Simulation summary

According to HSE, NbTaLi2O4 (P-6m2) has a computed Eg^dir of 2.23 eV, a computed Eg^SOC of 2.17 eV and a computed direct gap Eg,dir with spin-orbit coupling included of 2.17 eV. Experiment gives SiP (Cmc21) a band gap of 1.71 eV. According to GW (G0W0 from r²SCAN), orthorhombic silicon phosphide (Cmc2_1) has a computed Eg^dir of 2.24 eV, a VBM quasiparticle weight Z of 0.77 and a QP renormalization factor Z_CBM of 0.79. At the HSE level, Sr2GdOsO6 (C2/m) shows a computed Eg^dir of 2.35 eV. At the HSE level, FrK2HoP2O8 (P-3m1) (remark: 4f levels left out) shows a computed Eg^dir of 6.74 eV, a computed Eg^SOC of 6.58 eV and a computed direct gap Eg,dir with spin-orbit coupling included of 6.70 eV. When Ga0.75Al0.25N (alloy, amorphous) is measured, the optical gap is 4.1 eV (film, from transmission cutoff near 300 nm, UV-visible transmission). When Ga0.75Al0.25N (alloy, P63mc) is measured, the band gap is 3.95 eV (film, 106 nm, 300 K, spectroscopic ellipsometry). According to HSE, ordered Ga0.75Al0.25N (P-43m) has a computed Eg^dir of 3.63 eV and a computed Eg^SOC of 3.62 eV. Experimentally, SrGeO3 (Pm-3m) has a smallest direct gap of 3.5 eV (cubic perovskite) and a band gap of 2.7 eV (cubic perovskite). According to GW (G0W0 from r²SCAN), strontium germanate (Pm-3m) has a computed Eg^dir of 3.31 eV, a VBM quasiparticle weight Z of 0.78, a QP renormalization factor Z_CBM of 0.84, a computed Eg^SOC of 2.57 eV and a computed direct gap Eg,dir with spin-orbit coupling included of 3.29 eV. According to HSE, ordered Hg0.5Zn0.5O (I-42d) has a computed Eg^dir of 0.28 eV, a computed Eg^SOC of 0.24 eV and a computed direct gap Eg,dir with spin-orbit coupling included of 0.24 eV. At the HSE level, NiTlP3O9 (R3) shows a computed Eg^dir of 6.02 eV and a computed Eg^SOC of 5.83 eV.